First-principles data

NaAlO2 in P41212
functional: r²SCAN
volume: 12.4 Å³/atom

orthorhombic SrPb₄Se₂S₃ in Immm, No. 71
functional: GAM
volume: 30.2 Å³/atom

cubic perovskite BaSiO3 in Pm-3m
functional: GGA-PBEsol
volume: 10.9 Å³/atom

rhombohedral Al₃BSb₄ in R3m, No. 160
functional: r²SCAN
volume: 26.7 Å³/atom

orthorhombic InAl₃P₃As in Pmm2, No. 25, (001)-plane biaxial strain: +0.75%
functional: GGA-PBEsol
volume: 22.3 Å³/atom

Cu2Ga2Se3S in C2
functional: PET-OMAD-S (machine-learned potential)
volume: 20.6 Å³/atom

L12 Cu₃Al
functional: GGA-PBEsol
volume: 11.9 Å³/atom

RbKSe in P4/nmm
functional: GGA-PBEsol
volume: 36.1 Å³/atom

cubic Mo₃Ir in Pm3̄n, No. 223, P = 7.5 GPa
functional: AM05
volume: 14.6 Å³/atom

trigonal Tl₇InS₄ in P3m1, No. 156
functional: HSE
volume: 32.1 Å³/atom

triclinic MgBiSbF₁₂ in P1, No. 1, (001)-plane biaxial strain: -1.5%
functional: HSE06+D3(BJ)
volume: 13.5 Å³/atom

hexagonal CrSnO₂ in P6₃/mmc, No. 194, (112̄0)-plane biaxial strain: +1.5%
functional: r²SCAN
volume: 13.5 Å³/atom

monoclinic GaAlIn₂Sb₄ in Cm, No. 8
functional: r²SCAN
volume: 32.0 Å³/atom

Ni4SnSiO8 in F-43m
functional: HSE
volume: 10.2 Å³/atom

monoclinic scandium(III) phosphate (ScPO₄) in P2₁/c, No. 14
functional: r²SCAN
volume: 9.2 Å³/atom
measured: ScPO4 (I41/amd): volume = 10.43 Å³/atom (diffraction)

trigonal W₄S₃Se₅ in P3m1, No. 156, (0001)-plane biaxial strain: +1.2%
functional: PET-OMAD-S+D3(BJ) (machine-learned potential)
volume: 18.3 Å³/atom

orthorhombic TaNbAs₂O₁₀ in Amm2, No. 38
functional: SevenNet-0 (machine-learned potential)
volume: 15.5 Å³/atom

fcc copper
functional: r²SCAN
volume: 11.4 Å³/atom
measured: volume = 11.49 Å³/atom (180 K, diffraction)

hexagonal CoCu₂Sn₂ in P6̄m2, No. 187
functional: r2SCAN+rVV10
volume: 15.8 Å³/atom

Pd2Au2Zn in I4/mmm
functional: DFT-LDA
volume: 14.8 Å³/atom

tetragonal SrCaTi₂N₄ in P4mm, No. 99
functional: PET-OMAD-S (machine-learned potential)
volume: 13.7 Å³/atom

ThCr2Si2-type SrCo2Si2 in I4/mmm, -1% biaxial strain in the (001) plane
functional: MACE-MPA-0 (machine-learned potential)
volume: 16.8 Å³/atom

rhombohedral LiNCO in R3̄, No. 148
functional: AM05
volume: 14.0 Å³/atom

φ-AgIn₂ in I4/mcm, No. 140, (001)-plane biaxial strain: -2%
functional: HSE
volume: 22.4 Å³/atom
measured: unstrained AgIn2 (I4/mcm): volume = 22.17 Å³/atom (diffraction)

KNa3H2O2Cl2 in Pm
functional: DFT-LDA
volume: 15.1 Å³/atom

SrPt2 in Fd-3m
functional: r²SCAN
volume: 20.0 Å³/atom

tetragonal Ca₂AgGaTe₄ in I4̄2m, No. 121
functional: GGA-PBEsol
volume: 36.0 Å³/atom

Ca3As2P in P-62m, +0.75% uniaxial strain along [0001]
functional: HSE
volume: 25.7 Å³/atom

beta-plumbic oxide
functional: GGA-PBEsol
volume: 14.2 Å³/atom
measured: volume = 13.87 Å³/atom (diffraction)

zinc blende SiGe, (111)-plane biaxial strain: +1%
functional: WC
volume: 21.8 Å³/atom

triclinic Sc₄Ir in P1̄, No. 2
functional: PET-OMat-S (machine-learned potential)
volume: 21.6 Å³/atom

trigonal LaH₂I in P3̄m1, No. 164
functional: HSE06+D3
volume: 20.8 Å³/atom